First-principles data

* Na2PtSe2 in Cmc21: HSE06 computed minimum direct energy gap 2.39 eV
* cesium lithium zinc bromide (CsLiZn₂Br₆) in P1: a fit to the RPA's screening (on r²SCAN's bands) inverse screening length 1.20 Å⁻¹
* Cs₂PdI₄Br₂ in I4/mmm: HSE06 computed band gap 0.30 eV
* KPt2Ge2 in I4/mmm: r2SCAN density ρ 8.48 g/cm^3, energy relative to competing phases 55 meV/atom, cohesive energy (E_coh) 4.46 eV/atom, density of states at the Fermi level 0.49 per eV per atom
* NaMn2CuAs2 in Pmmn: r2SCAN density ρ 5.06 g/cm^3, energy relative to competing phases 29 meV/atom, cohesive energy (E_coh) 3.32 eV/atom
* silver manganese iron chloride (AgMnFeCl₆) in R3: r²SCAN+U+rVV10 highest magnetic moment on any atom 4.41 μ_B, magnetization 0.00 T, energy change from FM to the most stable non-FM ordering -121 meV per magnetic atom
* Sc5NiPb3 in P63/mcm: r2SCAN highest magnetic moment on any atom 0.26 μ_B, magnetization 0.00 T, magnitude of the spin polarization at the Fermi level 0.0 %, energy change from FM to the most stable non-FM ordering -6 meV per magnetic atom
* copper magnesium oxide (Cu₂MgO₄) in C2/c: LDA density ρ 4.77 g/cm^3
* nickel fluoride (NiF₃) in R3̄, transition: Curie: PBE+U linear response, Monte Carlo Curie temperature from linear response 166 K
* ordered ZrI₁.₅Br₀.₅ in P2₁/m: r²SCAN+rVV10 energy relative to competing phases 22 meV/atom
* barium aluminum carbide (BaAlC₃) in P6/mmm: r²SCAN+rVV10 net magnetization 0.00 μB per atom
* SrMg2Pt3 in P6/mmm: r2SCAN volume per atom 19.4 Å³ per atom
* Be7Se2I10 in C222: HSE06 computed minimum direct energy gap 4.29 eV
* zirconium rhodium beryllium boride (Zr₂Rh₅BeB₂) in P4/mbm: a learned potential, which relaxed it where DFT didn't volume V from ML-potential-only geometry optimization 12.71 Å³ per atom, E_form (relaxed and evaluated with an ML potential) -0.792 eV/atom, distance to the convex hull for the structure optimised solely with a machine-learnt potential 62 meV/atom
* weberite-type La₃TaO₇: r²SCANh computed band gap 4.86 eV; vs experiment: band gap 4.6 eV (orthorhombic weberite)
* Hf₃GeO₇ in R3m: PBE volume per atom 11.8 Å³ per atom
* KTlPo in F-43m: PBE density ρ 5.33 g/cm^3, cohesive energy (E_coh) 2.30 eV/atom
* bismuth manganese tantalum oxide (BiMnTaO₆) in P312, pH: 0: a Pourbaix diagram (r²SCAN, with tabulated energies of ions and oxides) maximum Pourbaix decomposition energy at pH 0 from 1.23 to 1.8 V 0.11 eV/atom, maximum percentage of non-O, non-H atoms lost to dissolution or gas evolution at pH 0 from 1.23 to 1.8 V 33 %, volume of oxygen-bearing solid products relative to the original volume at the maximum Pourbaix decomposition energy (pH 0, 1.23 to 1.8 V) 0.7
* thallium cobalt chloride (TlCoCl₃) in Pm3̄m: r²SCAN+U computed minimum direct energy gap 3.17 eV
* MgC₂O₄ in P2₁/c: r²SCAN+rVV10 density ρ 2.70 g/cm^3, energy relative to competing phases 96 meV/atom, cohesive energy (E_coh) 5.91 eV/atom
* β-Fe2O(PO4) in I41/amd: r2SCAN highest magnetic moment on any atom 3.71 μ_B, energy change from FM to the most stable non-FM ordering -90 meV per magnetic atom; vs experiment: Fe2O(PO4) (Pnma): ordered moment 4.22 μB (for Fe, the larger of two iron sites, at 12.1 K)
* O3-KCrO₂: r2SCAN density ρ 4.28 g/cm^3, cohesive energy (E_coh) 4.65 eV/atom
* calcium iridium arsenide (CaIr₂As₂) in I4/mmm: r2SCAN net magnetization 0.00 μB per atom
* B₂Se₂S in Cmcm: vdW-DF3-opt2 E_f -0.09 eV/atom